Computed values

[mTASK] NaSrHgBi in F-43m, -4.5% biaxial strain in the (001) plane, other dimensions held: mean electron effective mass = 0.21 m_e
[r2SCAN] InGa5P2Sb4 in P3m1, at 2 GPa: lattice constant a = 4.164 Å, lattice constant c = 20.80 Å, density = 5.384 g/cm³, mean distance to the nearest neighbour = 2.515 Å, shortest distance from In to its first shell of neighbours = 2.708 Å, longest distance from In to its first shell of neighbours = 2.773 Å
[MACE-MPA-0 (machine-learned potential)] Ti5Ge3O in P63/mcm (remark: without LO-TO splitting): highest zone-center phonon frequency = 451 cm-1
[PBEsol] chromium(III) phosphide in I41md: volume = 11.9 Å³/atom; vs expt.: CrP (Pnma): volume = 12.47 Å³/atom (diffraction)
[r2SCAN+rVV10] In2TiTe3 in P21/m: mean distance from the Te site to its first shell of neighbours = 2.829 Å
[AK13] CsGaSe3 in Cc, +4.5% shear strain between [100] and [010]: hole mass (harmonic mean over directions) = 3.328 m_e
[LDA] Sr2ScAuS6 in Fm-3m: calculated band gap = 0.00 eV
[HSE06+D3] C6H10N4O in P-1: lattice constant a = 7.070 Å, lattice constant b = 8.180 Å, lattice constant c = 8.400 Å, density = 1.222 g/cm³, mean distance to the nearest neighbour = 1.116 Å, shortest distance from N to its first shell of neighbours = 1.012 Å
[B1WC] C2Br4 in P21/c, at 2 GPa: calculated smallest direct gap = 4.495 eV
[PBEsol+D3] tetrabromostannane in C2/c, at 8 GPa: calculated band gap = 1.41 eV
[PET-OMat-S (machine-learned potential)] Co4Ga3Ge in P4/mmm: elastic constant C44 = 70.37 GPa, Poisson's ratio (Hill average) = 0.370, longitudinal speed of sound in a polycrystal = 5.011 km/s, transverse speed of sound in a polycrystal = 2.277 km/s, elastic Debye temperature = 332.8 K
[LDA] Co3Ni2AgIn2 in R3m: net magnetic moment = 0.56 μB/atom
[PBEsol] Rb2Li2ZrS4 in C2: calculated band gap = 0.54 eV
[PBEsol] Ag2AlFeCl6I2 in P1, spins ferromagnetic: calculated band gap = 0.63 eV
[DD-r2SCANH] NaCuSe in Cmme: onset of strong absorption (10 per μm) = 4.474 eV, reflectance at 589 nm = 14.09 %, refractive index at 589 nm = 2.202, extinction coefficient at 589 nm = 0.000, refractive index at 193 nm = 1.942, extinction coefficient at 193 nm = 1.631
[r2SCAN+rVV10] MnZnF4 in Pnc2 (remark: not the ground state): largest spin moment on one atom = 4.411 μB
[r2SCAN] Ge3AsO4F3 in R3: volume = 16.9 Å³/atom
[EAM (force field)] TiFe3Al2 in P4/mmm, -3.6% biaxial strain in the (001) plane, other dimensions held: energy relative to the unstrained cell = 27.72 meV/atom, mean in-plane stress, positive in tension = -10.72 GPa
[r2SCAN] HfCrAl6 in P4/mmm, spins parallel: net magnetic moment = 0.29 μB/atom
[HSE06] Mg2HgZnSeTe3 in Pmm2: calculated smallest direct gap = 1.775 eV
[PBEsol] La4Ni6Rh2SiGe7 in I-42m: calculated band gap = 0.00 eV
[MEAM (force field)] VCo in Pm-3m, +1.5% uniaxial strain along [111]: volume = 11.4 Å³/atom
[HSE06] PrAgAl3 in I4mm, +1.5% biaxial strain in the (100) plane: volume = 20.9 Å³/atom
[TPSS] Li5RuO4 in C2/m: largest spin moment on one atom = 2.209 μB